Calculated properties

1. GaAlNAs (space group R3m): PET-OMAD-S (machine-learned potential) mean atomic volume 16 Å3/atom
2. BN (space group F-43m): DFT (LDA) mean atomic volume 6 Å3/atom [experiment: volume = 5.91 Å³/atom (diffraction)]
3. SnHgSeTe (space group Pmm2), +3% uniaxial strain along [010]: PBE+SOC mean atomic volume 30 Å3/atom
4. InGa2PSb2 (space group Imm2), +0.8% uniaxial strain along [100]: DFT (PBE) mean atomic volume 29 Å3/atom
5. barium calcium hafnium oxide (BaCaHf2O6) (space group Fm-3m): DFT (PBE) mean atomic volume 14 Å3/atom
6. TaMoCN (space group P3m1): DFT (PBEsol) mean atomic volume 10 Å3/atom
7. intermetallic NiFe (space group R-3m): SevenNet-l3i5 (machine-learned potential) mean atomic volume 11 Å3/atom [experiment: NiFe (P4/mmm): volume = 11.49 Å³/atom (diffraction)]
8. ordered AlP0.75As0.25 (space group R3m): GFN1-xTB (tight binding) mean atomic volume 21 Å3/atom
9. Al2SeS (space group R3m): r2SCAN+rVV10 mean atomic volume 23 Å3/atom
10. CaPbCrNbO6 (space group F-43m): DFT (PBEsol) mean atomic volume 12 Å3/atom
11. hafnium titanium vanadium silicide (HfTiV2Si4) (space group Pm): MACE-MPA-0 (machine-learned potential) mean atomic volume 14 Å3/atom
12. Zn4SnSiO8 (space group F-43m): PBE+D3 mean atomic volume 11 Å3/atom
13. Sn4SSe2Te (space group Pmm2), +1% biaxial strain in the (001) plane: DFT (LDA) mean atomic volume 27 Å3/atom
14. Cd4SbB3O10 (space group Cm), -3% biaxial strain in the (010) plane: DFT (PBE) mean atomic volume 12 Å3/atom
15. Sn3Nb3C4Ge2 (space group P3m1): DFT (LDA) mean atomic volume 18 Å3/atom
16. TiSi2O6 (space group C2), -1.5% biaxial strain in the (001) plane: rigid-ion Morse (force field) mean atomic volume 14 Å3/atom
17. ordered Sn0.25Si0.25Ge0.5 (space group I-42d), +1.5% biaxial strain in the (001) plane: GFN1-xTB (tight binding) mean atomic volume 26 Å3/atom
18. InGaSeTe (space group P4/mbm): DFT (PBE) mean atomic volume 29 Å3/atom
19. intermetallic Co2Pd2Mn (space group R3m), -2.4% biaxial strain in the (0001) plane: DFT (PBEsol) mean atomic volume 12 Å3/atom
20. SbAl2NP2 (space group I-4m2): PBE+D3 mean atomic volume 18 Å3/atom
21. lead oxide (PbO) (space group Cmce): vdW-DF-cx (remark: doubtful: this method may have relaxed the cell to another structure than the given one) mean atomic volume 19 Å3/atom [experiment: PbO (P4/nmm): volume = 19.84 Å³/atom (diffraction)]
22. scheelite-type CaWO4: PET-OMat-S (machine-learned potential) mean atomic volume 14 Å3/atom [experiment: volume = 13.02 Å³/atom (298 K, diffraction)]
23. MoWTe4 (space group P-6m2): rev-vdW-DF2 mean atomic volume 26 Å3/atom
24. SiO2 (space group C2/c), +1.6% uniaxial strain along [001]: DFT (PBEsol) mean atomic volume 15 Å3/atom [experiment: unstrained SiO2 (C2/c): volume = 17.22 Å³/atom (diffraction)]